Simulation summary

PET-OMAD-S+D3(BJ) (machine-learned potential) run on Janus SnSSe [P3m1] finished: V/N = 22.3 Å^3/atom
GGA-PBE run on Fe₅Mo₃ [Im3̄m, No. 229], under biaxial strain of +3.6% in the (111) plane, other dimensions fixed finished: DOS near E_F (about ±0.2 eV) = 1.107 states/eV per atom, electron spin polarization in an energy window around E_F = 39.89 %, maximum site-projected spin moment = 2.616 Bohr magnetons, strain energy = 43.75 meV per atom, avg. in-plane stress (+ = tension) = 13.59 GPa
GGA-PBEsol run on SnCdTe2 [R-3m] finished: E_form = -0.28 eV atom⁻¹
r²SCAN run on Ga₂InN₃ [P3̄m1, No. 164] finished: theoretical lowest direct band-gap energy E_dir = 1.852 eV
PBE+D3(BJ) run on NaBaBi [P6̄2m, No. 189], +1.5% isotropic strain within the (0001) plane finished: theoretical band gap = 0.26 eV
LDA run on h-BN finished: V/N = 8.7 Å^3/atom [observed: volume 9.04 Å³/atom (diffraction)]
GGA-PBE run on Rb₄CuSbBr₃ [P6̄m2, No. 187] finished: E_form = -1.10 eV atom⁻¹
PET-OMat-S (machine-learned potential) run on HfSiC₂ [P3m1, No. 156] finished: C11 = 288.1 GPa, C12 = 96.55 GPa, C13 = 89.07 GPa, C33 = 352.7 GPa, C44 = -30.21 GPa
GGA-PBE run on PtNiO₂ [R3̄m, No. 166] (remark: not the ground state; doubtful: the run may have ended in a false, metastable or unconverged electronic or spin state) finished: DOS near E_F (about ±0.2 eV) = 0.719 states/eV per atom, average v_F = 3.233 10⁵ m/s, maximum site-projected spin moment = 0.000 Bohr magnetons
SCAN run on HfMoS2Te2 [P3m1], -0.8% biaxial strain in the (0001) plane finished: DOS near E_F (about ±0.2 eV) = 0.363 states/eV per atom
RPBE run on SnH₄ [Cmcm, No. 63] (remark: doubtful: it includes the strain energy of another functional's geometry) finished: E_form = 0.27 eV atom⁻¹
GGA-PBE run on PtSeTe [P3m1], -2.4% uniaxial strain along [11-20] finished: DOS near E_F (about ±0.2 eV) = 0.299 states/eV per atom, strain energy = 4.519 meV per atom, σ_uniaxial (tensile > 0) = -2.418 GPa
GGA-PBEsol run on MgGa₂GeN₄ [Pmm2, No. 25], +2% isotropic strain within the (001) plane finished: minimum optical phonon frequency ω_min at the Γ point (imaginary modes negative) = 146.2 cm^-1
PET-OMAD-S (machine-learned potential) run on Al₃PAs₂ [I4̄m2, No. 119] finished: V/N = 22.0 Å^3/atom
PBE+D3(BJ) run on InGa7Se7S [P3m1], +0.75% shear strain between [1-100] and [0001] finished: average electron effective mass = 0.12 mₑ
SCAN run on LiAg [P3m1, No. 156], ε_[112̄0] = +2%, uniaxial finished: theoretical band gap = 0.00 eV
GGA-PBE run on CdBe₄S₄Te [R3m, No. 160] finished: theoretical lowest direct band-gap energy E_dir = 1.240 eV
GGA-PBEsol run on Ti5TaAl2C4 [P3m1], +1.2% biaxial strain in the (0001) plane finished: DOS near E_F (about ±0.4 eV) = 0.319 states/eV per atom, strain energy = 4.268 meV per atom, avg. in-plane stress (+ = tension) = 4.706 GPa
HSE06@PBE run on ordered Ge₁.₅Si₁.₅N₄ [Imm2, No. 44] finished: theoretical lowest direct band-gap energy E_dir = 3.419 eV
GGA-PBEsol run on BaSnHf₂O₆ [Amm2, No. 38] (remark: doubtful) finished: direction-averaged hole mass m_h (harmonic mean) = 3.175 mₑ
PBE+D3(BJ) run on trigonal Te [P3₁21, No. 152], under +0.75% shear between [11̄00] and [112̄0] (remark: without LO-TO splitting) finished: highest-frequency Γ mode without LO–TO splitting = 127 cm^-1 [observed: unstrained Te (crystalline tellurium (helical chains), P3121): highest zone-centre phonon 144 cm⁻¹ (Raman spectroscopy)]
GGA-PBEsol run on B₄N₃P [Cm, No. 8], -1.5% isotropic strain within the (001) plane finished: average electron effective mass = 0.43 mₑ
GGA-PBE run on NiFe [P4/mmm, No. 123] finished: lattice parameter a = 2.467 Å, unit cell dimension c = 11.15 Å, density = 8.404 g cm⁻³, average nearest-neighbour interatomic distance = 2.467 Å, shortest center-to-vertex distance in the Ni coordination polyhedron = 2.467 Å, distance from nickel to the furthest atom in its first coordination sphere = 2.526 Å [observed: NiFe (tetrataenite, P4/mmm): density 8.275 g/cm³ (calculated from cell)]
GW (G₀W₀@PBE) run on wurtzite AlP finished: theoretical band gap = 2.80 eV [observed: AlP (zinc blende, F-43m): band gap 2.43 eV (298 K)]
r²SCAN run on Y₂GeSiO₇ [Cm, No. 8] finished: modulus of rigidity (Hill average) = 54.94 GPa, modulus of elasticity (Hill average) = 145.5 GPa
GFN1-xTB (tight binding) run on InGa₂As₃ [I4̄m2, No. 119] finished: V/N = 24.5 Å^3/atom
GGA-PBEsol run on tetragonal PbTiO₃, -2.4% isotropic strain within the (001) plane finished: theoretical lowest direct band-gap energy E_dir = 2.756 eV
GGA-PBE run on Cs2PbGeI6 [P4/mmm], at 3 GPa finished: V/N = 42.1 Å^3/atom
Tersoff (force field) run on Ge2Si3 [Imm2], +1% uniaxial strain along [001], other dimensions held finished: strain energy = 0.922 meV per atom, σ_uniaxial (tensile > 0) = 1.392 GPa
GGA-PBE run on LaYAl₂O₆ [P4/mmm, No. 123] finished: theoretical lowest direct band-gap energy E_dir = 3.571 eV
PBEsol+D3(BJ) run on CuO [P4₂/mmc, No. 131], under biaxial strain of +3% in the (001) plane, other dimensions fixed finished: DOS near E_F (about ±0.2 eV) = 0.554 states/eV per atom, average v_F = 3.026 10⁵ m/s
r²SCAN run on K₂SnCl₆ [P2₁/c, No. 14] finished: shortest center-to-vertex distance in the Sn coordination polyhedron = 2.444 Å, distance from tin to the furthest atom in its first coordination sphere = 2.454 Å